compound	space group	case	expt.	theory	remark	bulk modulus [GPa]
tetragonal Ni3Ga	I4/mmm	-	-	PBEsol	-	207
monoclinic MnGeS4	C2/m	-	-	rVV10	-	45
monoclinic W2AlInSe8	Cm	-	-	PET-OMAD-S (machine-learned potential)	-	59
tetragonal Ti4N2O5	I4cm	-	-	PBEsol	-	234
SnGe5S6	P2/m	-	-	PET-OMat-S (machine-learned potential)	-	61
trigonal MgTlO6I	P312	-	-	PBEsol	-	122
trigonal YGeTaO6	P312	-	-	N12	-	168
Ba2LaBiO6	R-3	-	-	MACE-MPA-0+D3(BJ) (machine-learned potential)	doubtful: the cell is unstable against strain in DFT	108
CoSb2O6	P-31m	-	-	N12	-	143
CdHfN2	P3m1	-	-	vdW-DF-C09	-	178
tetragonal HfV2N	P4/nmm	-	-	PET-OMAD-S (machine-learned potential)	-	208
MoRu2Ni	P4/mmm	-	-	MACE-MPA-0 (machine-learned potential)	-	288
tetragonal Ca5Cd4Al	P4/mmm	-	-	r2SCAN	-	35
tetragonal CaTaN2	I41/amd	-	-	PBEsol	-	211
orthorhombic La2SbTe	Cmme	-	-	PET-MAD-S 1.6 (machine-learned potential)	-	52
Ni2AgAl4	R-3m	-	-	MACE-MPA-0 (machine-learned potential)	-	81
CaAuP	P-6m2	-	-	PET-OMat-S (machine-learned potential)	-	70
rhombohedral Mg4PdHg2	R-3m	-	-	PBEsol	-	60
trigonal Tl2Se	P-3m1	in the In2Se lattice	-	MACE-MPA-0 (machine-learned potential)	-	37
orthorhombic Ge3Se	Cmcm	-	-	r2SCAN	-	49
monoclinic LaNiAl	C2/m	-	-	PBEsol	-	73
tetragonal Nb2Co4AlGa	I-4m2	-	-	PET-OMat-S (machine-learned potential)	-	184
Fe3Ni2	P-3m1	-	Fe0.60Ni0.40 (alloy, Fm-3m): bulk modulus = 129 GPa (paramagnetic-state modulus)	PET-OMat-S (machine-learned potential)	-	147
hexagonal RuSe2	P63/mmc	-	-	r2SCAN+D3(BJ)	-	53
orthorhombic WCo	Pmma	-	-	PBEsol	-	308
trigonal Rb3ClBr2	P-3m1	-	-	r2SCAN	-	15
tetragonal Y2Pd3ZnSi4	P-4m2	-	-	PET-OMAD-S (machine-learned potential)	-	126
monoclinic Ga2Al2PSb3	C2	-	-	r2SCAN	-	62
monoclinic Fe5CoNi	Cm	-	-	PET-OMat-S (machine-learned potential)	-	166
orthorhombic Ga2SeTe2	Imm2	-	Ga2SeTe2 (defect zincblende, periodic 2D vacancy structures, F-43m): bulk modulus = 45 GPa (powder, 300 K, high-pressure X-ray diffraction in diamond anvil cell)	PET-OMAD-S+D3(BJ) (machine-learned potential)	-	36
monoclinic Os3Pd4	C2/m	-	-	PET-OMat-S (machine-learned potential)	-	230
NaLiNb2S4	P-3m1	-	-	PBEsol	-	86